MoSeTe (space group P-3m1), 2D sheet, 2 layers thick; RPBE; valence band maximum below the vacuum level 5.28 eV
MgZnO2 (space group R-3m), neutral O vacancy, under -3% of biaxial strain in the (0001) plane ({111} on the underlying cubic axes), 28-atom cell; HSE06 hybrid DFT; calculated maximum bandgap in the neighbourhood of the Fermi energy 3.889 eV; calculated gap between the highest occupied and lowest unoccupied levels 3.889 eV; vs measured: Mg0.5Zn0.5O (alloy): band gap = 4.5 eV (film, metastable solid solution)
GaInN2(100) slab (space group Pmn2_1), 8.5 Å thick; HSE06@PBE; valence band maximum below the vacuum level 6.25 eV
Lu2Y2S3O3 (space group C2); MACE-MPA-0 (machine-learned potential) (remark: doubtful: the cell and its end members may not have kept one structure); energy of mixing ΔE_mix (reference states: YLuO3 and YLuS3, both in space group R32) 152.7 meV/atom
Zr2CS MAX phase (space group P63/mmc), (11-20) surface, 6.8 Å film; r2SCAN meta-GGA (remark: doubtful: it includes the strain energy of another functional's geometry); E_surf 2.37 J/m2
rock-salt CdO; DFT (PBEsol); near-Fermi-level density of states (DOS, window half-width ≈ 0.4 eV) 0.047 states/eV per atom
GaInSSe (space group R3m); PBE+D3(BJ); lattice constant a 3.802 Å; c 24.17 Å
GeSi3C3Sn (space group P3m1); DFT-LDA; lattice constant a 3.349 Å; c 11.33 Å
ZrHfO4 (space group P2_1); r2SCAN meta-GGA; cell volume per atom 11.7 Å³/atom
FeNi (space group Cmmm), Ru replacing Fe (site 1 of 2), substituted fraction x = 1/18; MACE-MPA-0 (machine-learned potential); substitution energy E_sub 0.37 eV
Zn2Ga2InAlO8 (space group C2/m); r2SCAN+D4 (remark: doubtful); hole eff. mass (directional harmonic avg.) 2.413 m_e
AgZr2 (space group I4/mmm); optB88-vdW (remark: doubtful: it includes the strain energy of another functional's geometry); formation enthalpy -0.12 eV per atom
Pt2Si (space group I4/mmm); DFT (PBE); cell volume per atom 15.8 Å³/atom; vs measured: volume = 15.49 Å³/atom (diffraction)
SnGeO4(100) slab (space group P-42_1m), 9.3 Å thick; HSE06 hybrid DFT; calculated E_gap 3.08 eV
TiSi3O8 (space group P3m1); DFT (PBEsol); formation enthalpy -2.90 eV per atom
Al2In3P3As2 (space group Cm); DFT (PBEsol); shortest interatomic contact 2.365 Å
InScO3 (space group R32); PBE0; calculated E_gap 5.00 eV
GeBi2Se2Te2 (space group R3m); rev-vdW-DF2; calculated E_gap 0.23 eV
AlB3N4 (space group Cm); DFT (PBE); lattice constant a 10.07 Å; unit cell dimension b 2.690 Å; c 9.463 Å; conventional unit cell angle β 118.3 deg
CSi3 (space group R-3m); vdW-DF-cx (remark: doubtful); near-Fermi-level density of states (DOS, window half-width ≈ 0.4 eV) 0.172 states/eV per atom
MgSiO3(001) slab (space group Pnma), 9.7 Å thick; DFT (PBE); valence band maximum below the vacuum level 6.67 eV
tetragonal YC2(100) slab (space group I4/mmm), 5.4 Å thick; DFT (PBEsol); E_surf 1.41 J/m2
Bi2Mg2Ca(0001) slab (space group P-3m1), 22.8 Å thick; PBEsol+D3(BJ); electron affinity (EA) 3.10 eV
WTiGe2Si2(100) slab (space group C2), 6.2 Å thick; DFT (PBEsol); E_surf 1.84 J/m2